Computed values

[LDA] 3C-GeC: volume = 11.7 Å³ per atom
[PET-OMAD-S (machine-learned potential)] CoNiGe₂ (Pmc2₁, #26): volume = 12.9 Å³ per atom
[MACE-MPA-0+D3(BJ) (machine-learned potential)] Ga3Al2Sb5 (I-4m2): volume = 28.8 Å³ per atom
[r2SCAN] PbFCl-type SmOCl: volume = 17.8 Å³ per atom [measured: volume = 17.76 Å³/atom (diffraction)]
[PBEsol] ZnTe (P6₃mc, #186): volume = 27.7 Å³ per atom [measured: ZnTe (F-43m): volume = 28.08 Å³/atom (diffraction)]
[PBEsol] Mg2SnSiN4 (Pc): volume = 12.2 Å³ per atom
[MACE-MPA-0 (machine-learned potential)] Mg4Sn3SiN8 (P3m1): volume = 13.5 Å³ per atom
[PBE] Sn₂GeSiO₈ (P2/m, #10): volume = 10.7 Å³ per atom
[PBE] Ti₂NbN₃ (Immm, #71): volume = 10.0 Å³ per atom
[LDA] AlInN₂ (Cm, #8): volume = 12.5 Å³ per atom
[RPBE+D3] InSb-I: volume = 36.1 Å³ per atom [measured: volume = 33.85 Å³/atom (diffraction)]
[MACE-MPA-0 (machine-learned potential)] YMn₆Ge₆ (P6/mmm, #191): volume = 14.7 Å³ per atom
[r2SCAN] NbNi3 (Pmmn): volume = 12.0 Å³ per atom [measured: volume = 12.44 Å³/atom (diffraction)]
[PET-OMat-S+D3(BJ) (machine-learned potential)] Ge3SnSi2N8 (Pm): volume = 12.4 Å³ per atom
[optB88-vdW] PbSnCl4 (Pmn21): volume = 27.2 Å³ per atom
[PBEsol] rocksalt LaAs (Fm-3m, #225): volume = 28.5 Å³ per atom [measured: volume = 28.72 Å³/atom (diffraction)]
[PBE] GaInO₃ (Cm, #8): volume = 12.5 Å³ per atom [measured: GaInO3 (P63/mmc): volume = 11.42 Å³/atom (diffraction)]
[LDA] Mg₅Cd₂Se₇ (Immm, #71): volume = 20.7 Å³ per atom
[SevenNet-l3i5 (machine-learned potential)] Pb₃SSeTe (I4mm, #107): volume = 31.4 Å³ per atom
[PBEsol] Pt2GeSi (Pmc21): volume = 15.6 Å³ per atom
[PBE] HfWO₄ (P-1, #2): volume = 11.2 Å³ per atom
[PET-MAD-S 1.6 (machine-learned potential)] BaAlSi (P-6m2, #187): volume = 27.7 Å³ per atom
[PBEsol] HfGeSi₄N₈ (I-4, #82): volume = 10.8 Å³ per atom
[PBE] ZrSn₃Si₄S₂O₁₄ (Pm, #6): volume = 13.3 Å³ per atom